Task: estimate the DFT-LDA result for the (001) surface of AlSc2N3 (I4/mmm) (6.5 Å film).
Answer: IP 3.3 eV

Q: What does GGA-PBE give for a CaCdGeP$_2$(11-20) slab (P6$_3$mc) (film 7.9 angstroms in thickness)?
A: The IP is 4.6 eV.

Task: estimate the GGA-PBEsol result for a hexagonal InN(10-10) slab (film 6.1 angstroms in thickness).
Answer: IP 5.2 eV

Task: estimate the r²SCAN result for an ordered AlAs$_{0.5}$Sb$_{0.5}$(11-20) slab (R3m) (film 8.4 angstroms in thickness).
Answer: IP 5.3 eV

Q: What does PBEsol+D3(BJ) give for a sheet of 1T-SnSe$_2$ (4 layers thick)?
A: The IP is 6.0 eV.

Q: What does LAK give for a sheet of InS?
A: The IP is 6.7 eV.

Q: What does PBE0@PBE give for a neutral Zr monovacancy (V$_{\mathrm{Zr}}$) in a sheet of ZrNCl (simulation box of 24 atoms) (remark: doubtful)?
A: The IP is 7.7 eV.

Task: estimate the GGA-PBE result for an ordered AlP$_{0.8}$As$_{0.2}$(100) slab (I-4) (film 17.6 angstroms in thickness).
Answer: IP 5.1 eV

Q: What does GGA-PBE give for the (001) surface of ZrGeO4 (I41/a) (10.5 Å film)?
A: The IP is 7.3 eV.

As measured, GaS (P63/mmc) has an ionisation energy of 6.5 eV (ultraviolet photoemission in ultrahigh vacuum).
Q: What does PBE+rVV10L give for a sheet of β-GaS (3 layers thick)?
A: The IP is 5.9 eV.

Task: estimate the GGA-PBEsol result for a rocksalt NaF(001) slab (Fm-3m) (film 6.9 angstroms in thickness).
Answer: IP 6.8 eV

Q: What does DFT-LDA give for the (11-20) surface of InAlAs2 (P3m1) (6.2 Å film)?
A: The IP is 5.4 eV.

Task: estimate the GGA-PBE result for a sheet of tolbachite (CuCl2) (C2/m) (1 layer).
Answer: IP 6.6 eV

Task: estimate the HSE result for a sheet of ordered Hf$_{0.75}$Ti$_{0.25}$S$_2$ (P2/m) (1L).
Answer: IP 6.8 eV

Task: estimate the rVV10 result for a (10-10) film of InSb (thickness ≈ 12 Å).
Answer: IP 4.6 eV

Task: estimate the r²SCAN result for a sheet of Hf$_3$SnS$_6$Se$_2$.
Answer: IP 6.5 eV